DFT results

When LiZnAs (F-43m) is measured, the band gap is 1.5 eV (direct). GW (G0W0@PBE) predicts that half-Heusler LiZnAs in F-43m has a calculated band gap of 1.4 eV.
As measured, unstrained ZnO (P63mc) has a band gap of 3.3 eV (298 K). PBE0@PBE gives wurtzite ZnO in P63mc (+2.25% biaxial strain parallel to (0001)) a calculated band gap of 3.3 eV.
Measurements on CaZn2P2 (P-3m1) find a thermal conductivity of 3.3 W/(m K) (295 K, experimental lattice thermal conductivity). DFT (PBEsol) gives trigonal calcium zinc phosphide (CaZn2P2) in P-3m1 a lowest optical phonon at the zone centre (negative if imaginary) of 92.78 cm⁻¹, a mean lattice thermal conductivity at 300 K of 6.786 W/(m K), a lattice thermal conductivity across the c axis at 300 K of 7.673 W/(m K), a lattice thermal conductivity along the c axis at 300 K of 5.013 W/(m K) and a mean lattice thermal conductivity at 300 K with a single isotope of each element of 7.011 W/(m K).
DFT (PBEsol) gives rhombohedral Ba2NH in R-3m (-0.5% biaxial strain parallel to (0001)) a transverse speed of sound in a polycrystal of 2.031 km/s and an elastic Debye temperature of 236.1 K.
DFT (PBEsol) gives cubic intermetallic TiCuIrAl in F-43m a density of 9.975 g/cm³, a mean distance to the nearest neighbour of 2.615 Å, a lattice constant a of 6.038 Å and a mean distance from the Cu site to its 8 nearest neighbours of 2.615 Å.
r2SCAN meta-GGA predicts that SnSiO4 in I-4 (on the lattice of GeSiO4) (remark: doubtful) has a hole mass (harmonic mean over directions) of 3.108 m_e.
When AlN (F-43m) is measured, the smallest direct gap is 5.93 eV (film, spectroscopic ellipsometry). DFT (PBEsol) gives cubic aluminum nitride (AlN) in F-43m a calculated smallest direct gap of 4.075 eV.
As measured, BeF2 (amorphous) has a density of 1.986 g/cm³ (298 K). r2SCAN meta-GGA gives alpha-quartz-type BeF2 a density of 2.416 g/cm³ and a shortest distance from Be to another atom of 1.546 Å.
When unstrained ZnS (2H, P63mc) is measured, the band gap is 3.91 eV (2 K, gap at Gamma). HSE06@PBE predicts that wurtzite ZnS in P63mc (-3% biaxial strain in the (11-20) plane, other dimensions held) has a calculated smallest direct gap of 3.791 eV.
DFT (PBEsol) gives tetragonal intermetallic OsAl2 in I4/mmm (remark: doubtful: the gap is so narrow that the bands may be inverted) an electron effective mass of 0.67 m_e.
DFT (PBEsol) predicts that CsCl-type CoGa has an elastic constant C44 of 123.9 GPa, a Poisson's ratio (Hill average) of 0.335, a longitudinal speed of sound in a polycrystal of 5.712 km/s, a transverse speed of sound in a polycrystal of 2.845 km/s and an elastic Debye temperature of 422.0 K.
r2SCAN meta-GGA predicts that rock-salt HfC in Fm-3m (-0.5% biaxial strain in the (110) plane) has a volume of 12 Å³/atom.
r2SCAN meta-GGA predicts that orthorhombic ordered W0.5Mo0.5Ge0.5Si0.5 in Pmm2 has a formation energy of 0.0 eV/atom.
As measured, CuPd (Pm-3m) has a volume of 13.34 Å³/atom (diffraction). MACE-MPA-0 (machine-learned potential) predicts that beta-CuPd has a volume of 14 Å³/atom.
DFT (PBEsol) predicts that CdZnTe2 in R3m has a shear modulus (Hill average) of 17.88 GPa, a Young's modulus (Hill average) of 47.35 GPa, an elastic constant C11 of 71.18 GPa, an elastic constant C12 of 31.74 GPa and an elastic constant C13 of 29.40 GPa.
r2SCAN meta-GGA gives trigonal hafnium molybdenum carbide (HfMoC) in P3m1 (remark: without LO-TO splitting) a highest zone-center phonon of 620 cm-1.
DFT-LDA predicts that MgZnTe2 in P-4m2 has a volume of 30 Å³/atom.
DFT-LDA predicts that vacancy-ordered double perovskite Cs2WCl6 has a calculated band gap of 0.0 eV.
DFT (PBE) gives BaAu2S2 in I4/mmm (remark: without LO-TO splitting) a highest zone-center phonon of 221 cm-1.
In the lab, Ta (Im-3m) shows a volume of 18.01 Å³/atom (diffraction). DFT (PBE) gives alpha-Ta a volume of 18 Å³/atom.
Experiment gives La2O3 (P-3m1) at ambient pressure a band gap of 5.5 eV. PBE0@PBE gives hexagonal La2O3 (under 5 GPa pressure) a calculated band gap of 6.4 eV.
DFT (PBEsol) predicts that trigonal ordered Mg0.5Zn0.5O in P3m1 (+1% biaxial strain parallel to (0001)) has a bulk modulus of 126 GPa.
LDA+SOC predicts that tetragonal ordered TiPtGe0.5Si0.5 in P-4m2 (applied [001]–[110] shear of +6.75%) has a calculated smallest direct gap of 0.442 eV.
PBE+rVV10L predicts that Os in P63/mmc has a resistivity times mean free path, ρλ (along c) of 4.381 10⁻¹⁶ Ω m².
PET-OMAD-S (machine-learned potential) gives half-Heusler YNiSb (remark: without LO-TO splitting) a highest zone-center phonon of 201 cm-1.
Measurements on SnO2 (P42/mnm) find a band gap of 3.5 eV (n-type electrode). DFT-LDA gives cassiterite (SnO2) (under 8 GPa pressure) a calculated smallest direct gap of 1.261 eV.
PET-OMAD-S (machine-learned potential) predicts that tetragonal ordered Mg0.5Cd0.5S in P-4m2 (+3% biaxial strain parallel to (001)) has a mean lattice thermal conductivity at 300 K of 10.69 W/(m K), a lattice thermal conductivity across the c axis at 300 K of 12.01 W/(m K), a lattice thermal conductivity along the c axis at 300 K of 8.025 W/(m K) and a mean lattice thermal conductivity at 300 K with a single isotope of each element of 11.02 W/(m K).
HSE06@PBE predicts that Cs2AgBiCl6 double perovskite (under 2 GPa pressure) has a calculated smallest direct gap of 3.851 eV.
DFT-LDA gives β-brass (CuZn) (+1% biaxial strain parallel to (111)) a density of states within about 0.2 eV of the Fermi level of 0.244 states/eV per atom and a mean Fermi velocity of 12.99 10⁵ m/s.
MS2 gives CsCl-type RuAl (under 6 GPa pressure) a density of states within about 0.2 eV of the Fermi level of 0.744 states/eV per atom and a mean Fermi velocity of 5.812 10⁵ m/s.
DFT (PBE) gives hcp Cd in P63/mmc (+0.8% uniaxial strain along [0001]) a resistivity times mean free path, ρλ (in the basal plane) of 12.17 10⁻¹⁶ Ω m² and a resistivity times mean free path, ρλ (along c) of 12.52 10⁻¹⁶ Ω m².
In experiments on unstrained BaS (Fm-3m), the band gap is 3.88 eV. GW (G0W0@PBE) predicts that rock-salt BaS in Fm-3m (+2% biaxial strain in the (001) plane, other dimensions held) has a calculated band gap of 3.5 eV.